Calculations on Fe₃CoPt₃Ni₅ intermetallic (Pmm2) with EAM (force field) yield an isotropic shear modulus μ (Hill approximation) of 55.31 GPa, an aggregate Young's modulus Y (VRH) of 151.1 GPa, a Poisson's ratio ν_H in the Hill approximation of 0.366, an aggregate compressional wave velocity V_P of 4.469 km/s, a speed of sound (shear waves, polycrystal) of 2.053 km/s and a Debye temperature (elastic) of 303.8 K. Calculations on L11 NiCu (R3̄m) with WC yield a cell volume per atom of 10.7 A^3/atom. Calculations on BaFe₂Te₃ (barium iron telluride) (Cmcm) with DFT (LDA) yield a DOS near E_F (about ±0.4 eV) of 0.910 states/eV per atom, a spin polarisation near the Fermi level of -12.12 % and a maximum site-projected spin moment of 2.151 μ_B. As measured, LiLa4AuO8 (Cmmm) has a = 5.762, b = 12.466, c = 5.768 Å (diffraction, on the paper's own axes). Calculations on LiLa₄AuO₈ (lithium lanthanum gold oxide) (Cmmm) (+1.5% uniaxial strain along [001]) with DFT-PBEsol yield a unit-cell edge length a of 5.698 Å, a lattice parameter b of 12.32 Å, a unit cell dimension c of 5.800 Å, a D_calc of 7.237 g/cm3, a ⟨d_NN⟩ of 2.225 Å and a minimum first-shell distance around Au of 2.013 Å. Calculations on Fe₂Co₃Au₃ intermetallic (Pmmm) (at 16 GPa) with DFT-PBE yield a DOS near E_F (about ±0.2 eV) of 0.784 states/eV per atom, a spin polarisation near the Fermi level of -63.12 % and a maximum site-projected spin moment of 2.921 μ_B. Calculations on HfVN₂ (hafnium vanadium nitride) (P4/mmm) with DFT-PBE yield a DOS near E_F (about ±0.2 eV) of 0.660 states/eV per atom and an average v_F of 3.765 10⁵ m/s. Calculations on In₄PAs₂Sb (Cm) (-1.5% biaxial strain in the (001) plane) with DFT-PBEsol yield a unit-cell edge length a of 14.17 Å, a lattice parameter b of 4.267 Å, a unit cell dimension c of 7.597 Å, a D_calc of 5.582 g/cm3, a ⟨d_NN⟩ of 2.596 Å and a minimum first-shell distance around Sb of 2.740 Å. Calculations on Fe3Co2Ni (Cmmm) (-1.5% uniaxial strain along [010], other dimensions held) with EAM (force field) (remark: doubtful: it relaxed to a cell whose proportions differ from the given one's by over 8%) yield an energy relative to the unstrained structure of 2.430 meV per atom and a uniaxial normal stress (compression negative) of -4.617 GPa. Calculations on MnFePd3Ni3 (Pmmm) (+2.4% uniaxial strain along [010]) with DFT-r2SCAN yield a maximum first-shell bond length around manganese of 2.771 Å and a mean lateral strain ε_lat of -0.812 %. Calculations on Sn₂S₃O₁₂ (R3̄) (-2% biaxial strain in the (0001) plane) with rev-vdW-DF2 yield an out-of-plane strain ε_⊥ for the (0001) orientation of 6.731 %. With PBE+U, we obtain for Co₂Cr₂O₇ (cobalt chromium oxide) (Fdd2) an E_form of -1.58 eV per atom. With DFT-HSE06, we obtain for Pb2HfRuO6 (P4/mmm) (at 6 GPa) a calculated bandgap of 0.00 eV.